Simulation summary

rhombohedral Al6WO12 [R-3], temperature: 300 by r2SCAN → c-axis lattice thermal conductivity at 300 K from the Boltzmann transport equation with r2SCAN 7.34 W/m·K
InSiTe3 [R-3], temperature: 300 by r2SCAN+rVV10 → c-axis lattice thermal conductivity at 300 K from the Boltzmann transport equation with r2SCAN 0.83 W/m·K [experimental value: InSiTe3 (P-3): thermal conductivity 0.75 W/(m K) (polycrystal, 95% dense, 295 K, laser flash)]
tetragonal ZnGa2GeN4 [I-42m], temperature: 300, grain: 1 by r2SCAN → c-axis lattice thermal conductivity at 300 K from the Boltzmann transport equation with r2SCAN 91.94 W/m·K
orthorhombic aluminum antimonate (AlSbO4) [Cmmm], temperature: 300 by r2SCAN → c-axis lattice thermal conductivity at 300 K from the Boltzmann transport equation with r2SCAN 58.41 W/m·K
orthorhombic MgZnO2 [Pna21], temperature: 300 by r2SCAN → c-axis lattice thermal conductivity at 300 K from the Boltzmann transport equation with r2SCAN 28.62 W/m·K
orthorhombic gallium monoxide (GaO) [Pbca], temperature: 300 by r2SCAN → c-axis lattice thermal conductivity at 300 K from the Boltzmann transport equation with r2SCAN 25.41 W/m·K
trigonal Rb2Ba3Ta2W2O15 [P-3m1], temperature: 300 by r2SCAN → c-axis lattice thermal conductivity at 300 K from the Boltzmann transport equation with r2SCAN 0.92 W/m·K
tetragonal CdGa2GeAs4 [I-42m], temperature: 300 by r2SCAN → c-axis lattice thermal conductivity at 300 K from the Boltzmann transport equation with r2SCAN 12.70 W/m·K
monoclinic Cd4AsP3 [P21], temperature: 300 by r2SCAN+rVV10 → c-axis lattice thermal conductivity at 300 K from the Boltzmann transport equation with r2SCAN 1.78 W/m·K
rhombohedral HgIn2Te4 [R3], temperature: 300 by r2SCAN+rVV10 → c-axis lattice thermal conductivity at 300 K from the Boltzmann transport equation with r2SCAN 0.89 W/m·K
orthorhombic Cs3YBi2 [Ibam], temperature: 300 by r2SCAN → c-axis lattice thermal conductivity at 300 K from the Boltzmann transport equation with r2SCAN 0.60 W/m·K
tetragonal ScSbO4 [I41md], temperature: 300 by r2SCAN → c-axis lattice thermal conductivity at 300 K from the Boltzmann transport equation with r2SCAN 22.09 W/m·K
Al2CS [I-42d], temperature: 300 by r2SCAN → c-axis lattice thermal conductivity at 300 K from the Boltzmann transport equation with r2SCAN 69.37 W/m·K
PtSnSe [Pca21], temperature: 300 by r2SCAN → c-axis lattice thermal conductivity at 300 K from the Boltzmann transport equation with r2SCAN 10.97 W/m·K
tetragonal Sc2Pt2BiSb [P-4m2], temperature: 300, grain: 50 by r2SCAN → c-axis lattice thermal conductivity at 300 K from the Boltzmann transport equation with r2SCAN 9.57 W/m·K, r2SCAN lattice thermal conductivity for 50 nm grains normalized to the bulk value at 300 K 39 %
Y2Mo3O12 [C2/c], temperature: 300 by r2SCAN → c-axis lattice thermal conductivity at 300 K from the Boltzmann transport equation with r2SCAN 1.22 W/m·K
GeO2 [Pbca], temperature: 300 by r2SCAN → c-axis lattice thermal conductivity at 300 K from the Boltzmann transport equation with r2SCAN 22.59 W/m·K [experimental value: GeO2 (P42/mnm): thermal conductivity 52.9 W/(m K) (film, 1100 nm, along c, 300 K, time-domain thermoreflectance)]
MgZn3O4 [P63mc], temperature: 300 by r2SCAN → c-axis lattice thermal conductivity at 300 K from the Boltzmann transport equation with r2SCAN 32.22 W/m·K
monoclinic RbMgAlP2 [P2/m], temperature: 300 by r2SCAN → c-axis lattice thermal conductivity at 300 K from the Boltzmann transport equation with r2SCAN 2.44 W/m·K
AlN [F-43m], temperature: 300 by r2SCAN → c-axis lattice thermal conductivity at 300 K from the Boltzmann transport equation with r2SCAN 312.63 W/m·K [experimental value: AlN (P63mc): thermal conductivity 285 W/(m K) (295 K)]
orthorhombic ZrSn2O6 [Cmmm], temperature: 300 by r2SCAN → c-axis lattice thermal conductivity at 300 K from the Boltzmann transport equation with r2SCAN 37.56 W/m·K
hexagonal PbPt2GaAl3O11 [P63mc], temperature: 300 by r2SCAN → c-axis lattice thermal conductivity at 300 K from the Boltzmann transport equation with r2SCAN 4.51 W/m·K
Mg11HgAs8 [I41], temperature: 300 by r2SCAN+rVV10 → c-axis lattice thermal conductivity at 300 K from the Boltzmann transport equation with r2SCAN 0.91 W/m·K
MgO [Fm-3m], temperature: 300 by r2SCAN → c-axis lattice thermal conductivity at 300 K from the Boltzmann transport equation with r2SCAN 58.16 W/m·K [experimental value: thermal conductivity 42 W/(m K) (298 K)]
monoclinic SnGeTe2 [Cm], temperature: 300 by r2SCAN → c-axis lattice thermal conductivity at 300 K from the Boltzmann transport equation with r2SCAN 1.97 W/m·K
tetragonal BC2As [I-42d], temperature: 300, grain: 20 by r2SCAN → c-axis lattice thermal conductivity at 300 K from the Boltzmann transport equation with r2SCAN 182.48 W/m·K
cubic thorium(IV) phosphide (Th3P4) [I-43d], temperature: 300 by r2SCAN → c-axis lattice thermal conductivity at 300 K from the Boltzmann transport equation with r2SCAN 4.41 W/m·K
wurtzite aluminum arsenide [P63mc], temperature: 300 by r2SCAN → c-axis lattice thermal conductivity at 300 K from the Boltzmann transport equation with r2SCAN 84.50 W/m·K [experimental value: AlAs (zincblende, F-43m): thermal conductivity 0.91 W/(cm K) (300 K)]
orthorhombic gallium arsenate (GaAsO4) [Cmmm], temperature: 300, grain: 20 by r2SCAN → c-axis lattice thermal conductivity at 300 K from the Boltzmann transport equation with r2SCAN 40.92 W/m·K
orthorhombic LaHfSi4C2N5 [Cmc21], temperature: 300 by r2SCAN → c-axis lattice thermal conductivity at 300 K from the Boltzmann transport equation with r2SCAN 4.76 W/m·K
trigonal WAs2Te2 [P3m1], temperature: 300 by r2SCAN+rVV10 → c-axis lattice thermal conductivity at 300 K from the Boltzmann transport equation with r2SCAN 0.34 W/m·K
CdZnBr4 [I41cd], temperature: 300 by r2SCAN+rVV10 → c-axis lattice thermal conductivity at 300 K from the Boltzmann transport equation with r2SCAN 0.31 W/m·K